[HSEsol] YSc2N3 (C2/c, no. 15): calculated minimum direct band gap = 1.685 eV
[GGA-PBE] CrF2 (chromium(II) fluoride) (P4_2/mnm, no. 136) (remark: not the ground state; doubtful: the gap is so narrow that the bands may be crossed or inverted): calculated minimum direct band gap = 0.147 eV
[GGA-PBEsol] AlYO3 (P3m1, no. 156): calculated minimum direct band gap = 3.052 eV
[GGA-PBE] cubic Ba2BiTaO6 (Fm-3m, no. 225): calculated minimum direct band gap = 2.625 eV [observed: Ba2BiTaO6 (R-3): band gap 3.2 eV (film, 40 nm, optical absorption)]
[HSE] GaInN2 (P3m1): calculated minimum direct band gap = 1.266 eV [observed: In0.5Ga0.5N (alloy, wurtzite, P63mc): band gap 1.75 eV (film, 295 K, optical absorption)]
[PBE0@PBE] Al4TeSe2S (P3m1, no. 156): calculated minimum direct band gap = 2.680 eV
[PBE0] antifluorite lithium selenide (Fm-3m, no. 225): calculated minimum direct band gap = 4.989 eV
[r2SCAN+D3(BJ)] trigonal Te (P3121), -1.5% uniaxial strain along [11-20]: calculated minimum direct band gap = 0.270 eV [observed: unstrained Te (P3121): band gap 0.34 eV (300 K)]
[HSE06@PBE] CdZrO3 (cadmium zirconate) (R3c, no. 161), under uniaxial strain of -3% in the [1-100] direction: calculated minimum direct band gap = 4.189 eV
[r²SCAN] SnSiGe2 (I-42d), -3% biaxial strain in the (001) plane: calculated minimum direct band gap = 0.906 eV
[r2SCAN0] HfSi2N4 (I-42d, no. 122): calculated minimum direct band gap = 5.526 eV
[GW (G0W0 from PBE)] hexagonal boron nitride: calculated minimum direct band gap = 5.233 eV [observed: BN (hexagonal layered, P63/mmc): smallest direct gap 6.36 eV (film, 300 K, photocurrent excitation spectroscopy)]
[HSE] zinc-blende ZnSe (F-43m): calculated minimum direct band gap = 2.444 eV [observed: band gap 2.8 eV (0 K)]
[r²SCAN] Cu2GaAlO4 (P-3m1, no. 164): calculated minimum direct band gap = 2.648 eV
[vdW-DF2] Al2ScN3 (P3m1, no. 156), under uniaxial strain of +4.5% in the [1-100] direction: calculated minimum direct band gap = 3.190 eV
[mBJ] HfTi3O8 (P-4m2, no. 115): calculated minimum direct band gap = 3.333 eV